{"compound": "BaSnPCl", "space_group": "#160", "system": "two-dimensional structure, 1 monolayer", "method": "optB88-vdW", "remark": "doubtful", "VBM depth below vacuum [eV]": 4.93}
{"compound": "anatase HfO2(1 1 0) surface", "space_group": "#141", "system": "film 7.1 angstroms in thickness", "method": "r²SCAN+rVV10", "VBM depth below vacuum [eV]": 6.24}
{"compound": "Si-I(0 0 1) surface", "system": "hydrogen-terminated film, 10.9 Å thick", "method": "PBEsol", "VBM depth below vacuum [eV]": 4.99}
{"compound": "Ge2SSe", "space_group": "Pmc21", "system": "sheet, 1 layer", "method": "HSE06@PBE", "VBM depth below vacuum [eV]": 4.91, "measured": "Ge2SSe (alloy, Pnma): ionisation energy 5.6 eV (XPS)"}
{"compound": "MoCoSi", "space_group": "F-43m", "system": "(110) surface, 7.8 Å film", "method": "PBE", "VBM depth below vacuum [eV]": 4.76}
{"compound": "indium gallium oxide (InGaO3)", "space_group": "#161", "system": "(11-20) face, film 10.5 angstroms in thickness", "method": "HSE06@PBE", "VBM depth below vacuum [eV]": 8.31}
{"compound": "GeSSe", "space_group": "#156", "system": "two-dimensional structure, 3 layers thick", "method": "r²SCAN+D3(BJ)", "remark": "doubtful: the smearing may have much effect on the result", "VBM depth below vacuum [eV]": 5.59}
{"compound": "SnSSe", "space_group": "#156", "system": "two-dimensional structure, 1 monolayer", "method": "HSE06", "remark": "doubtful", "VBM depth below vacuum [eV]": 6.83}
{"compound": "gamma-CuI(1 1 0) surface", "system": "film 19.0 angstroms in thickness", "method": "LDA", "VBM depth below vacuum [eV]": 4.90, "measured": "CuI (F-43m): ionisation energy 5.2 eV"}
{"compound": "SiO2", "system": "(0001) film, about 7 Å thick, with S for the outermost O", "method": "PBE", "VBM depth below vacuum [eV]": 7.15}
{"compound": "ordered Mo0.5W0.5S2", "space_group": "#12", "system": "two-dimensional structure, 2 layers thick", "method": "vdW-DF-C09", "VBM depth below vacuum [eV]": 5.38}
{"compound": "β-GaSe", "system": "two-dimensional structure, 2 layers thick", "method": "LDA", "VBM depth below vacuum [eV]": 5.71, "measured": "GaSe (P-6m2): ionisation energy 5.4 eV (ultraviolet photoemission in ultrahigh vacuum)"}
{"compound": "ordered CdS0.2Te0.8(11-20) surface", "space_group": "#160", "system": "film 4.6 angstroms in thickness", "method": "PBE+D3", "VBM depth below vacuum [eV]": 5.54}
{"compound": "In3Te2S", "system": "two-dimensional structure", "method": "PBE", "VBM depth below vacuum [eV]": 5.64}
{"compound": "HgZnSeTe", "space_group": "R3m", "system": "(11-20) surface, 4.4 Å film", "method": "HSE06", "VBM depth below vacuum [eV]": 6.00}
{"compound": "SiH", "space_group": "#164", "system": "two-dimensional structure, 1 monolayer", "method": "LDA", "VBM depth below vacuum [eV]": 5.24}